DFT results

With GGA-PBEsol, we obtain for MnFePt in Imm2 (lattice fixed to that of MnFeNi) (remark: doubtful) a computed band gap of 0.0 eV. Calculations on MgSc$_{3}$Co$_{2}$ in P4/mmm with optB88-vdW yield a magnetic moment per atom of 0.1 μB/atom. Calculations on CdSbCl in P2$_{1}$/m with r2SCAN50 yield a computed band gap of 3.3 eV. Calculations on CaAg$_{2}$Te$_{2}$ in P$\bar{3}$m1 with MS2 yield an orientationally averaged effective hole mass (harmonic average) of 0.260 m0. Calculations on BaAg$_{2}$GaGe in I$\bar{4}$m2 with LDA+SOC yield an electronic density of states near the Fermi level (within about 0.2 eV) of 0.541 states/eV per atom. Calculations on Ni$_{4}$Ga$_{3}$Ge in P4/mmm with SevenNet-l3i5 (machine-learned potential) (remark: doubtful: it relaxed to a cell whose proportions differ from the given one's by over 8%) yield a min. optical phonon freq. at Γ (imag. as negative) of 58.75 cm^-1. Calculations on PdIr2Si2 in P-3m1 with PET-MAD-S 1.6 (machine-learned potential) yield a G$_{H}$ of 65.46 GPa, a Hill-averaged Young's modulus of 176.6 GPa, a c$_{11}$ of 302.4 GPa, a c$_{12}$ of 153.1 GPa, a c$_{13}$ of 148.0 GPa and a c$_{33}$ of 256.8 GPa. With MS-B86bl, we obtain for Tl$_{2}$Ga$_{2}$S$_{3}$Se in Cm a computed band gap of 1.7 eV. Calculations on HfTiO$_{4}$ in Pmc2$_{1}$ with PET-OMAD-S (machine-learned potential) yield a cell volume per atom of 18 Å3/atom. Calculations on Cs$_{2}$PbSb$_{2}$ in Ibam with r²SCAN yield an effective mass of electrons of 1.22 m0. Calculations on CuO in P42/mmc with r²SCAN yield a cell volume per atom of 11 Å3/atom. In the lab, CuO (C2/c) shows a volume of 9.85 Å³/atom (diffraction). Calculations on CaMnS$_{2}$O$_{8}$ in C2/m with SCAN+rVV10 yield a cell volume per atom of 12 Å3/atom. With HSE, we obtain for Sn$_{2}$CGe in P6$_{3}$mc (-3.6% biaxial strain parallel to (10$\bar{1}$0)) a cell volume per atom of 21 Å3/atom. Calculations on Rb2SnZn2Te4 in C2/m with r²SCAN (remark: without LO-TO splitting) yield a top zone-centre optical mode of 195 cm^-1. Calculations on Mg$_{3}$ZnSe$_{4}$ in P$\bar{4}$3m with GLLB-SC yield a computed band gap of 4.0 eV. Calculations on Sr2YScNi4Zn2 in C222 with GGA-PBEsol yield a min. optical phonon freq. at Γ (imag. as negative) of 64.44 cm^-1. With r²SCAN, we obtain for AlGaN2 in R3m (+1.6% biaxial strain in the (0001) plane) a static k value of 9. With LDA, we obtain for WIr in P4/nmm a ΔE$_{f}$ of -0.1 eV atom⁻¹. Calculations on Al$_{4}$PAs$_{2}$Sb in R3m with SOGGA (remark: without LO-TO splitting) yield a top zone-centre optical mode of 425 cm^-1. Calculations on WTiRu2C4 in Pmm2 with GGA-PBEsol yield a min. optical phonon freq. at Γ (imag. as negative) of 124.9 cm^-1, a λ$_{e}$-ph of 0.347 and an electron mean free path at room temperature of 9.086 nm. With GGA-PBEsol, we obtain for Li$_{7}$TaO$_{6}$ in R3 (-0.75% biaxial strain parallel to (11$\bar{2}$0)) a cell volume per atom of 9 Å3/atom. With HSE, we obtain for AgPdH$_{3}$ in P6$_{3}$/mmc (lattice fixed to that of KPdH$_{3}$) a min. optical phonon freq. at Γ (imag. as negative) of -414.4 cm^-1. With GGA-PBEsol, we obtain for Na2HgSe2 in I4/mmm (+1.6% biaxial strain in the (001) plane, other dimensions held) an E(ε) − E(0) of 2.274 meV per atom and an average in-plane stress (tensile positive) of 0.749 GPa. With PET-MAD-S 1.6 (machine-learned potential), we obtain for Hf$_{2}$TiSe$_{4}$S$_{2}$ in P$\bar{1}$ (remark: doubtful: it includes the strain energy of another functional's geometry) a mixing enthalpy with respect to R$\bar{3}$ Hf$_{2}$TiSe$_{6}$ and R$\bar{3}$ Hf$_{2}$TiS$_{6}$ of 2.064 meV per atom.